First-principles data

Formula	Symmetry	System	Functional	Remark	Result	experiment
Ga3Al2N2P3	I-4m2	neutral Ga-on-Al antisite, 50-atom cell	B3LYP	-	calculated largest Eg near the Fermi energy 1.275 eV; calculated E_LUMO − E_HOMO 1.275 eV	-
PdSeO3	-	sheet	r2SCAN	-	calculated largest Eg near the Fermi energy 0.771 eV; calculated E_LUMO − E_HOMO 0.771 eV	-
Rb2K2HgP2	R-3m	As substituting for P, 1 in 8	GW (G0W0 from PBE)	-	calculated largest Eg near the Fermi energy 1.482 eV; calculated E_LUMO − E_HOMO 1.482 eV	-
SrAl2Ge2O8	P-3, No. 147	sulfur at the oxygen position (2-fold site), site fraction 1/24	r²SCAN+D3(BJ)	-	calculated largest Eg near the Fermi energy 3.211 eV; calculated E_LUMO − E_HOMO 3.211 eV	-
CdHg2Zn2S5	R3m, No. 160	-	rev-vdW-DF2	-	calculated largest Eg near the Fermi energy 0.213 eV; calculated E_LUMO − E_HOMO 0.213 eV	-
Cs2SiF6 (cesium silicofluoride)	Fm-3m, No. 225	-	N12-SX	-	calculated largest Eg near the Fermi energy 9.641 eV; calculated E_LUMO − E_HOMO 9.641 eV	-
Cs2PdHgBr6	I4/mmm, No. 139	neutral mercury on the cesium site, 40-atom simulation cell	WC	-	calculated largest Eg near the Fermi energy 0.615 eV; calculated E_LUMO − E_HOMO 0.188 eV	-
wurtsalt ZnZrN2	P3m1	Ge substituting for N (6-fold site), 1 in 18	r²SCAN+D3(BJ)	doubtful	calculated largest Eg near the Fermi energy 0.840 eV	-
SnCl2 (tin dichloride)	C2/m, No. 12	-	rVV10	-	calculated largest Eg near the Fermi energy 1.987 eV; calculated E_LUMO − E_HOMO 1.987 eV	SnCl2 (Pnma): band gap 3.9 eV (300 K, diffuse reflectance)
Cd2Zn4S5Se	Pm, No. 6	-	HSE06	-	calculated largest Eg near the Fermi energy 2.602 eV; calculated E_LUMO − E_HOMO 2.602 eV	-
Cd2HgZn3Se6	P3m1	-	RS-DDH	-	calculated largest Eg near the Fermi energy 1.118 eV; calculated E_LUMO − E_HOMO 1.118 eV	-
Sr3Ga3Ge2TaO14	P321, No. 150	-	WC	-	calculated largest Eg near the Fermi energy 3.538 eV; calculated E_LUMO − E_HOMO 3.538 eV	-
K4Ta3BiO12	Im-3m, No. 229	-	HISS	-	calculated largest Eg near the Fermi energy 3.101 eV; calculated E_LUMO − E_HOMO 3.101 eV	-
β-trigermanium tetranitride	P63/m, No. 176	nickel at the germanium position, 16.7% Ni substitution	r²SCAN+rVV10	doubtful: the moment doesn't fit the electron count, so bands are partly filled on this k-mesh	calculated largest Eg near the Fermi energy 0.276 eV; calculated E_LUMO − E_HOMO 0.000 eV	-
Mg5MnS6	C2/m, No. 12	selenium at the sulfur position (site 1 of 2), 4.17% Se substitution	HISS	-	calculated largest Eg near the Fermi energy 3.674 eV; calculated E_LUMO − E_HOMO 3.674 eV; M_tot per cell 20 Bohr magnetons; maximum site-projected spin moment 4.623 Bohr magnetons	-
y-YPS	-	niobium at the silicon position (site 2 of 2), site fraction 1/8	r2SCAN	-	calculated largest Eg near the Fermi energy 3.290 eV; calculated E_LUMO − E_HOMO 1.335 eV	-
cheremnykhite (Pb3Zn3V2TeO14)	-	-	HISS	-	calculated largest Eg near the Fermi energy 4.807 eV; calculated E_LUMO − E_HOMO 4.807 eV	band gap 3.68 eV (trigonal)
MgZn7S4Se4	P3m1, No. 156	neutral sulfur vacancy (site 1 of 4), 48-atom simulation cell	optPBE-vdW	-	calculated largest Eg near the Fermi energy 1.429 eV; calculated E_LUMO − E_HOMO 1.429 eV	-
alpha-sodium dichromate(VI)	P-1, No. 2	chlorine at the oxygen position (site 1 of 7), site fraction 1/28	PBEsol	doubtful: it relaxed to a cell whose proportions differ from the given one's by over 8%	calculated largest Eg near the Fermi energy 1.798 eV; calculated E_LUMO − E_HOMO 0.648 eV	-
CsClF6	R-3, No. 148	neutral hydrogen at an interstitial site, 24-atom simulation cell	PBEsol+D3	doubtful	calculated largest Eg near the Fermi energy 1.147 eV	-
Mg2SeTe	Cm	-	HSE06	-	calculated largest Eg near the Fermi energy 2.975 eV; calculated E_LUMO − E_HOMO 2.975 eV	-
HgCN2 (mercuric cyanamide)	P21/c, No. 14	-	LDA	-	calculated largest Eg near the Fermi energy 1.695 eV; calculated E_LUMO − E_HOMO 1.695 eV	-
Pb2CdSn3S6	P-1	-	HSE06	-	calculated largest Eg near the Fermi energy 0.715 eV; calculated E_LUMO − E_HOMO 0.715 eV	-
ZrS2	-	sheet	LDA	-	calculated largest Eg near the Fermi energy 1.117 eV; calculated E_LUMO − E_HOMO 1.117 eV	-
Ga2TeSe	-	neutral Ga-on-Te antisite in a sheet, 32-atom cell	r2SCAN	-	calculated largest Eg near the Fermi energy 0.687 eV; calculated E_LUMO − E_HOMO 0.204 eV	-
CdBiS2Cl	C2/m, No. 12	neutral bismuth vacancy, 30-atom simulation cell	HSE06	-	calculated largest Eg near the Fermi energy 1.284 eV; calculated E_LUMO − E_HOMO 0.000 eV; M_tot per cell 3 Bohr magnetons; maximum site-projected spin moment 0.839 Bohr magnetons	-
zinc-blende GaSb	F-43m	Ag substituting for Ga, 3.7% Ag	HSE06	doubtful: the moment doesn't fit the electron count, so bands are partly filled on this k-mesh	calculated largest Eg near the Fermi energy 0.358 eV; calculated E_LUMO − E_HOMO 0.000 eV; M_tot per cell 1.25 Bohr magnetons; maximum site-projected spin moment 0.129 Bohr magnetons	undoped GaSb (zinc blende, F-43m): band gap 0.73 eV (300 K, direct)
InSbF6	C2/m, No. 12	-	PBE0	-	calculated largest Eg near the Fermi energy 4.864 eV; calculated E_LUMO − E_HOMO 4.864 eV	-
Cs2TaOCl5	I4mm	neutral Ar interstitial, 36-atom cell	PBEsol	-	calculated largest Eg near the Fermi energy 2.734 eV; calculated E_LUMO − E_HOMO 2.734 eV	-
ordered In0.375Ga0.625As	Fmm2, No. 42	-	RS-DDH	-	calculated largest Eg near the Fermi energy 0.576 eV; calculated E_LUMO − E_HOMO 0.576 eV	-
Bi2Se3O10	C2/c, No. 15	arsenic at the oxygen position (site 4 of 5), site fraction 1/20	N12	doubtful	calculated largest Eg near the Fermi energy 1.035 eV	-
K5CoSeO2	P4/mmm	neutral Se vacancy, 36-atom cell	HSE06	-	calculated largest Eg near the Fermi energy 1.333 eV; calculated E_LUMO − E_HOMO 0.426 eV; M_tot per cell 8 Bohr magnetons; maximum site-projected spin moment 1.868 Bohr magnetons	-